Computed values

[PET-OMAD-S+D3(BJ) (machine-learned potential)] BaGeAs2O8 in C2/m, -0.8% biaxial strain in the (001) plane: strain energy per atom = 0.979 meV/atom, mean biaxial stress (tension positive) = -1.460 GPa
[r2SCAN+rVV10] LiVBr4 in P2/m, spins parallel: mean atomic volume = 24.9 Å³ per atom
[MACE-MPA-0 (machine-learned potential)] Co2Pt2Ni3 in Cmmm: mean atomic volume = 12.6 Å³ per atom
[DFT-r2SCAN] Pd2Cu13 in P-1, +3% biaxial strain in the (001) plane: length of lattice vector a = 5.893 Å, cell length b = 5.943 Å, unit-cell parameter c = 6.307 Å, volumetric mass density = 9.441 g/cm3, ⟨dNN⟩ = 2.498 Å, smallest first-neighbour distance of copper = 2.482 Å
[mBEEF] UCo2Si2 in Fmmm, +3% biaxial strain in the (001) plane: magnetic moment = 0.26 Bohr magnetons per atom
[DFT-r2SCAN] Cd2Mg8Se3STe6 in Pm: volumetric mass density = 3.961 g/cm3, ⟨dNN⟩ = 2.655 Å, length of lattice vector a = 7.645 Å, cell length b = 4.415 Å, unit-cell parameter c = 18.24 Å, lattice parameter β (conventional cell) = 98.01 deg
[DFT-PBEsol] Ca2Ag4Zn3Ga in P-4m2: mean atomic volume = 19.7 Å³ per atom
[DFT-PBEsol] UPd5Al2 in I4/mmm, +1.5% biaxial strain in the (110) plane: mean atomic volume = 15.8 Å³ per atom
[DFT-HSE06] Rb2ZnGeSe4 in P42/mcm: volumetric mass density = 4.695 g/cm3, ⟨dNN⟩ = 2.669 Å, length of lattice vector a = 8.242 Å, unit-cell parameter c = 6.506 Å
[PET-OMAD-S (machine-learned potential)] OsIn2 in Fddd: bulk modulus K = 149 GPa
[MACE-MPA-0 (machine-learned potential)] Sn4Se3Te, free-standing 2D crystal, +1.5% biaxial strain in its plane: strain energy per atom = 3.152 meV/atom, average in-plane stress (tensile positive) = 0.665 N/m
[DFT (LDA)] NaNCO in R3m: mean atomic volume = 12.9 Å³ per atom; vs lab value: volume = 13.93 Å³/atom (diffraction)
[TASK] Pt2Zn4InSi in P-6m2: calculated energy gap = 0.00 eV
[r2SCAN+rVV10] NbMoTe4 in Amm2, +1.6% uniaxial strain along [100]: d_max from Nb to its first coordination shell = 2.793 Å, mean transverse normal strain = -0.516 %
[DFT-r2SCAN] Ca8BiAsTe4Br2 in C222: hole effective mass (harmonic mean over directions) = 0.382 m₀
[PET-OMat-S (machine-learned potential)] Co3Ge in P63/mmc: mean atomic volume = 11.3 Å³ per atom